With DFT-PBEsol, we obtain for orthorhombic W₂IrCu (#25) a density of states within about 0.2 eV of the Fermi energy of 0.642 states/eV per atom, a Fermi-surface average of v_F of 4.033 10⁵ m/s, a Hill-averaged shear modulus G_H of 120.9 GPa, a modulus of elasticity (Hill average) of 320.6 GPa, an unscreened plasma energy averaged over polarisation directions of 4.977 eV and a product of resistivity and electron mean free path, averaged over directions of 9.676 10⁻¹⁶ Ω m².

With DFT-PBEsol, we obtain for L12 ScAl3 (Pm-3m) (at 5 GPa) a density of states within about 0.2 eV of the Fermi energy of 0.292 states/eV per atom, a Fermi-surface average of v_F of 8.003 10⁵ m/s, a Hill-averaged shear modulus G_H of 85.63 GPa, a modulus of elasticity (Hill average) of 204.6 GPa, a C11 of 216.6 GPa and a C12 of 59.08 GPa. Experiment gives ScAl3 (L1_2, Pm-3m) at ambient pressure a shear modulus of 68 GPa (298 K) and a Young's modulus of 166 GPa (298 K).

With DFT-PBEsol, we obtain for hcp Sr (#194) a density of states within about 0.2 eV of the Fermi energy of 1.340 states/eV per atom, a Fermi-surface average of v_F of 2.519 10⁵ m/s, an unscreened plasma energy averaged over polarisation directions of 2.019 eV, an in-plane Drude plasma frequency of 1.878 eV, a c-axis unscreened plasma energy of 2.274 eV and a product of resistivity and electron mean free path, averaged over directions of 32.26 10⁻¹⁶ Ω m².

With DFT (r2SCAN), we obtain for tetragonal HfTaC₂ (#129) a density of states within about 0.2 eV of the Fermi energy of 0.249 states/eV per atom, a Hill-averaged shear modulus G_H of 223.0 GPa, a modulus of elasticity (Hill average) of 532.7 GPa, a C11 of 570.5 GPa, a C12 of 180.0 GPa and a C13 of 114.7 GPa. Experimentally, HfTaC2 (alloy, Fm-3m) has a Young's modulus of 549 GPa (95.7% dense).

Calculations on NiAs-type ScTe with RPBE yield a density of states within about 0.2 eV of the Fermi energy of 0.850 states/eV per atom and a Fermi-surface average of v_F of 2.814 10⁵ m/s.

Calculations on cubic BaZn (#221) (at the lattice parameters of BaHg) with DFT-PBE yield a density of states within about 0.2 eV of the Fermi energy of 0.789 states/eV per atom and a Fermi-surface average of v_F of 5.885 10⁵ m/s.

Calculations on trigonal SrZn₂Sb₂ (#164) ((0001) plane strained biaxially by +4.5%) with DFT-PBEsol (remark: doubtful) yield a density of states within about 0.2 eV of the Fermi energy of 0.094 states/eV per atom.

With LAK, we obtain for HfRh3 (Pm-3m) a density of states within about 0.2 eV of the Fermi energy of 0.830 states/eV per atom and a Fermi-surface average of v_F of 4.522 10⁵ m/s.

With DFT-PBE, we obtain for cubic TiNbMoRh (#216) a density of states within about 0.2 eV of the Fermi energy of 0.509 states/eV per atom and a Fermi-surface average of v_F of 3.368 10⁵ m/s.

With PBE+rVV10L, we obtain for hcp Y (#194) a density of states within about 0.2 eV of the Fermi energy of 1.968 states/eV per atom, a Fermi-surface average of v_F of 2.586 10⁵ m/s, an unscreened plasma energy averaged over polarisation directions of 3.994 eV, an in-plane Drude plasma frequency of 3.346 eV, a c-axis unscreened plasma energy of 5.045 eV and a product of resistivity and electron mean free path, averaged over directions of 10.31 10⁻¹⁶ Ω m².

Calculations on cubic LuPd₂Pb (#225) (at the lattice parameters of LuPd₂Sn) with DFT (LDA) yield a density of states within about 0.2 eV of the Fermi energy of 0.420 states/eV per atom and a Fermi-surface average of v_F of 6.098 10⁵ m/s.

Calculations on bcc W with DFT-PBEsol yield a density of states within about 0.2 eV of the Fermi energy of 0.450 states/eV per atom, a Fermi-surface average of v_F of 8.220 10⁵ m/s, a Hill-averaged shear modulus G_H of 157.2 GPa, a modulus of elasticity (Hill average) of 406.6 GPa, a C11 of 547.5 GPa and a C12 of 216.8 GPa. Measurements on it find a shear modulus of 150 GPa (approximate), a Young's modulus of 411 GPa (bcc), a C11 of 501 GPa (cubic, single crystal, 293 K) and a C12 of 205 GPa (single crystal, 293 K).

With SCAN, we obtain for TaRuRhTi (P4mm) a density of states within about 0.2 eV of the Fermi energy of 0.750 states/eV per atom and a Fermi-surface average of v_F of 3.929 10⁵ m/s.

With DFT-PBE, we obtain for W2IrAg (Pmm2) a density of states within about 0.2 eV of the Fermi energy of 0.653 states/eV per atom and a Fermi-surface average of v_F of 3.944 10⁵ m/s.

Calculations on tetragonal TiH₂ (+1.12% shear deformation between [001] and [110]) with DFT-PBE yield a density of states within about 0.2 eV of the Fermi energy of 0.373 states/eV per atom and a Fermi-surface average of v_F of 2.519 10⁵ m/s.

With WC, we obtain for hexagonal TiTaCu₂ (#187) a density of states within about 0.2 eV of the Fermi energy of 1.025 states/eV per atom.

Calculations on rhombohedral Ni₃Y₂S₂ (#166) with DFT (r2SCAN) (remark: doubtful) yield a density of states within about 0.2 eV of the Fermi energy of 0.317 states/eV per atom.

Calculations on rock-salt LuS (Fm-3m) (+1.5% biaxial strain in the (001) plane) with DFT (r2SCAN) yield a density of states within about 0.2 eV of the Fermi energy of 0.413 states/eV per atom, a Fermi-surface average of v_F of 9.351 10⁵ m/s, an energy relative to the unstrained structure of 7.651 meV/atom and a mean in-plane normal stress in the tension-positive convention of 3.982 GPa.

With DFT (r2SCAN), we obtain for orthorhombic SbGaNAs (#25) a density of states within about 0.2 eV of the Fermi energy of 0.230 states/eV per atom, a Fermi-surface average of v_F of 5.833 10⁵ m/s, an unscreened plasma energy averaged over polarisation directions of 3.518 eV and a product of resistivity and electron mean free path, averaged over directions of 26.23 10⁻¹⁶ Ω m².

Calculations on cubic LaIr₂ (#227) (at the lattice parameters of LaPt₂) with DFT-PBEsol (remark: doubtful) yield a density of states within about 0.2 eV of the Fermi energy of 0.571 states/eV per atom.

Calculations on cubic YB₆ (#221) with DFT-PBEsol yield a density of states within about 0.2 eV of the Fermi energy of 0.121 states/eV per atom.

Calculations on rock salt NbC with DFT (r2SCAN) yield a density of states within about 0.2 eV of the Fermi energy of 0.353 states/eV per atom, a Fermi-surface average of v_F of 8.447 10⁵ m/s, an unscreened plasma energy averaged over polarisation directions of 7.667 eV and a product of resistivity and electron mean free path, averaged over directions of 7.158 10⁻¹⁶ Ω m².

With DFT (r2SCAN), we obtain for bct In (uniaxial strain ε = -2.4% along [100]) a density of states within about 0.2 eV of the Fermi energy of 0.417 states/eV per atom, a Fermi-surface average of v_F of 15.63 10⁵ m/s, an unscreened plasma energy averaged over polarisation directions of 10.82 eV and a product of resistivity and electron mean free path, averaged over directions of 7.153 10⁻¹⁶ Ω m². As measured, unstrained In (I4/mmm) has a plasma energy of 10.9 eV (unrestricted Drude plus two-Lorentz fit).

With PW91, we obtain for hexagonal ZrMoC₂ (#187) a density of states within about 0.2 eV of the Fermi energy of 0.190 states/eV per atom and a Fermi-surface average of v_F of 4.191 10⁵ m/s.

Calculations on B2 CuPd (Pm-3m) with DFT (LDA) (remark: doubtful) yield a density of states within about 0.2 eV of the Fermi energy of 0.703 states/eV per atom.

Calculations on tetragonal CoNiGe₂ (#123) (at the lattice parameters of CoNiSi₂) with DFT (LDA) yield a density of states within about 0.2 eV of the Fermi energy of 0.571 states/eV per atom and a Fermi-surface average of v_F of 4.368 10⁵ m/s.

Calculations on PdTe2 (P-3m1) (at 2 GPa) with WC+SOC yield a density of states within about 0.2 eV of the Fermi energy of 0.490 states/eV per atom and a Fermi-surface average of v_F of 6.611 10⁵ m/s.

With DFT-PBEsol, we obtain for hexagonal TaNbN₂ (#187) (remark: doubtful) a density of states within about 0.2 eV of the Fermi energy of 0.077 states/eV per atom.

With WC, we obtain for fcc Cu (-2.4% biaxial strain parallel to (001), zero out-of-plane strain) a density of states within about 0.2 eV of the Fermi energy of 0.289 states/eV per atom, a Fermi-surface average of v_F of 11.04 10⁵ m/s, an unscreened plasma energy averaged over polarisation directions of 9.323 eV, an in-plane Drude plasma frequency of 9.317 eV, a c-axis unscreened plasma energy of 9.336 eV and a product of resistivity and electron mean free path, averaged over directions of 6.291 10⁻¹⁶ Ω m². In experiments on unstrained Cu (Fm-3m), the plasma energy is 9.3 eV (optical constants) and the plasma energy is 8.8 eV (Drude fit to optical data).

Calculations on fcc Pt (+1.2% shear deformation between [110] and [001]) with rev-vdW-DF2 yield a density of states within about 0.2 eV of the Fermi energy of 1.845 states/eV per atom, a Fermi-surface average of v_F of 4.121 10⁵ m/s, an unscreened plasma energy averaged over polarisation directions of 8.610 eV, a product of resistivity and electron mean free path, averaged over directions of 3.588 10⁻¹⁶ Ω m², an energy relative to the unstrained structure of 0.465 meV/atom and a τ_shear of 0.851 GPa. In experiments on unstrained Pt (Fm-3m), the plasma energy is 6.6 eV (300 K, infrared Drude fit).

With DFT (LDA), we obtain for cubic YRh₃Al (#221) a density of states within about 0.2 eV of the Fermi energy of 0.889 states/eV per atom, a Hill-averaged shear modulus G_H of 39.88 GPa, a modulus of elasticity (Hill average) of 109.5 GPa, a C11 of 321.3 GPa, a C12 of 54.16 GPa and a C44 of 12.13 GPa.

Calculations on tetragonal LaCo₂B₂ (#139) with optB88-vdW yield a density of states within about 0.2 eV of the Fermi energy of 0.442 states/eV per atom.